## NbTi9 (space group P-6m2, #187), uniaxial strain ∥ [0001]: +1.5%
PET-MAD-S 1.6 (machine-learned potential) results
atomic volume: 17.7 Å^3/atom

## FeNi3B4 (space group Pm)
PBEsol results
atomic volume: 7.8 Å^3/atom

## Sn2Si4C3Ge3 (space group Cm), +1.2% biaxial strain in the (010) plane
PBEsol results
atomic volume: 17.2 Å^3/atom

## Sn2YKO6 (space group Amm2, #38)
r2SCAN results
remark: doubtful
atomic volume: 13.3 Å^3/atom

## ZnSiN2 (space group R3m, #160)
LDA results
atomic volume: 10.2 Å^3/atom

## TaPtS4 (space group P2/m)
rev-vdW-DF2 results
atomic volume: 19.6 Å^3/atom

## CuPt-ordered AlGaAs2
PBEsol results
atomic volume: 22.8 Å^3/atom

## CdAgO2 (space group R-3m, #166)
PBEsol results
atomic volume: 12.6 Å^3/atom

## NbTiHfN3 (space group Imm2, #44)
vdW-DF-C09 results
atomic volume: 10.6 Å^3/atom

## AuNaSe (space group P6_3/mmc, #194)
PBEsol results
atomic volume: 22.6 Å^3/atom

## GeSi15 (space group Amm2, #38), -2.4% isotropic strain within the (010) plane
PET-OMAD-S (machine-learned potential) results
atomic volume: 19.6 Å^3/atom

## TiSiO4 (space group P63mc), -0.5% biaxial strain in the (0001) plane
PBEsol results
atomic volume: 20.7 Å^3/atom

## Ti3HfSi4 (space group Pm, #6), +1% isotropic strain within the (001) plane
PBEsol results
atomic volume: 15.3 Å^3/atom

## MoWTa (space group Fmm2, #42), -3% isotropic strain within the (001) plane
PBE results
atomic volume: 16.1 Å^3/atom

## PbSi4CGe4 (space group R3m, #160)
GFN1-xTB (tight binding) results
atomic volume: 21.7 Å^3/atom

## SnCu2Ag (space group Pm, #6)
PBE results
atomic volume: 16.3 Å^3/atom

## CoCu3 (space group Pmmm)
PBE results
atomic volume: 11.7 Å^3/atom

## SnW2S6 (space group P3m1, #156)
PBE+D3(BJ) results
atomic volume: 18.8 Å^3/atom

## Ta2Bi3N3O4 (space group I-4m2, #119)
r2SCAN results
atomic volume: 13.7 Å^3/atom

## KBiZrTiO6 (space group Cm)
PBE results
atomic volume: 17.5 Å^3/atom

## rock-salt BaSe, pressurized to 1 GPa
PET-MAD-S 1.6+D3(BJ) (machine-learned potential) results
atomic volume: 35.1 Å^3/atom
experimental value: BaSe (Fm-3m) at ambient pressure: volume = 35.94 Å³/atom (diffraction)

## B2 AlRu, pressurized to 7.5 GPa
PET-MAD-S 1.6 (machine-learned potential) results
atomic volume: 12.8 Å^3/atom
experimental value: AlRu (Pm-3m) at ambient pressure: volume = 13.39 Å³/atom (diffraction)

## VWO4 (space group Pc)
PBE results
atomic volume: 10.2 Å^3/atom

## SnSe (space group F-43m, #216)
r2SCAN results
atomic volume: 38.0 Å^3/atom
experimental value: SnSe (Fm-3m): volume = 27.27 Å³/atom (diffraction)

## Ti2S3Se (space group P3m1)
GFN1-xTB (tight binding) results
remark: doubtful: it relaxed to a cell whose proportions differ from the given one's by over 8%
atomic volume: 17.5 Å^3/atom

## zinc-blende SiGe (space group F-43m)
LDA results
atomic volume: 20.6 Å^3/atom

## CaO, pressurized to 4 GPa
r2SCAN results
atomic volume: 13.5 Å^3/atom
experimental value: CaO (Fm-3m) at ambient pressure: volume = 13.91 Å³/atom (diffraction)

## WTaC2 (space group P4/mmm, #123), +2.4% isotropic strain within the (001) plane
r2SCAN results
atomic volume: 11.2 Å^3/atom

## Sn2Ag5Hf (space group Pmm2, #25), -1% isotropic strain within the (100) plane
PET-OMat-S (machine-learned potential) results
atomic volume: 19.6 Å^3/atom

## delta-MoN (space group P6_3mc, #186), -0.5% isotropic strain within the (0001) plane
PBE results
atomic volume: 10.1 Å^3/atom
experimental value: unstrained MoN (P63mc): volume = 10.01 Å³/atom (diffraction)

## SnCdO3 (space group R32, #155), -3% isotropic strain within the (11-20) plane
MACE-MPA-0+D3(BJ) (machine-learned potential) results
atomic volume: 12.7 Å^3/atom

## Ni9Fe2Mn (space group Cmmm, #65), +1.6% isotropic strain within the (001) plane
MEAM (force field) results
atomic volume: 11.4 Å^3/atom